DFT results

Calculations on Ge$_{5}$Si$_{2}$C (11$\bar{2}$0) [P3m1, trigonal] (film 7.5 angstroms in thickness) with DFT (PBEsol) yield an E$_{vac}$ − E$_{CBM}$ of 4.51 eV.

Calculations on Te$_{11}$Se (001) [C2, monoclinic] (film 5.9 angstroms in thickness) with DFT-LDA yield an E$_{vac}$ − E$_{CBM}$ of 5.10 eV.

With DFT-LDA, we obtain for ordered Mg$_{0.5}$Zn$_{0.5}$Se (11$\bar{2}$0) [P3m1, trigonal] (film 6.1 angstroms in thickness) an E$_{vac}$ − E$_{CBM}$ of 3.78 eV.

With DFT-LDA, we obtain for chalcopyrite silver gallium disulfide (110) [I$\bar{4}$2d, tetragonal] (film 8.0 angstroms in thickness) an E$_{vac}$ − E$_{CBM}$ of 4.62 eV.

With DFT (PBE), we obtain for ordered Ga$_{0.2}$Al$_{0.8}$P$_{0.6}$Sb$_{0.4}$ (11$\bar{2}$0) [R3m, rhombohedral] (film 8.1 angstroms in thickness) an E$_{vac}$ − E$_{CBM}$ of 4.31 eV.

Calculations on rutile tin(IV) oxide (100) [P4$_{2}$/mnm, tetragonal] (film 7.3 angstroms in thickness) with r2SCAN meta-GGA yield an E$_{vac}$ − E$_{CBM}$ of 6.19 eV. As measured, SnO2 (P42/mnm) has an electron affinity of 4.8 eV.

With HSE06@PBE, we obtain for a (110) slab of GaP (gallium monophosphide) (film 11.7 angstroms in thickness) an E$_{vac}$ − E$_{CBM}$ of 3.89 eV. When the (110) surface of GaP (F-43m) is measured, the electron affinity is 3.74 eV ((110) face, photoemission ionisation energy less the band gap).

With PBE+D3, we obtain for a (10$\bar{1}$0) slab of ZnO (zinc monoxide) (film 11.4 angstroms in thickness) an E$_{vac}$ − E$_{CBM}$ of 4.91 eV. In experiments on it, the electron affinity is 4.6 eV (single crystal, (10-10) face, sputtered and annealed, extrapolated to time zero after annealing, ARUPS).

Calculations on a 2D sheet of ordered Hf$_{0.5}$Zr$_{0.5}$Se$_{2}$ [P2$_{1}$/m, monoclinic] (2L) with DFT-LDA yield an E$_{vac}$ − E$_{CBM}$ of 5.39 eV.

Calculations on ordered In$_{0.6}$Ga$_{0.2}$Al$_{0.2}$As (11$\bar{2}$0) [R3m, rhombohedral] (film 8.4 angstroms in thickness) with DFT (PBE) yield an E$_{vac}$ − E$_{CBM}$ of 3.74 eV.

Calculations on a (111) film of SrF2 (about 10 Å thick) with revPBE yield an E$_{vac}$ − E$_{CBM}$ of 1.11 eV.

With r2SCAN meta-GGA, we obtain for In$_{5}$NP$_{3}$As (010) [Imm2, orthorhombic] (film 8.2 angstroms in thickness) an E$_{vac}$ − E$_{CBM}$ of 4.52 eV.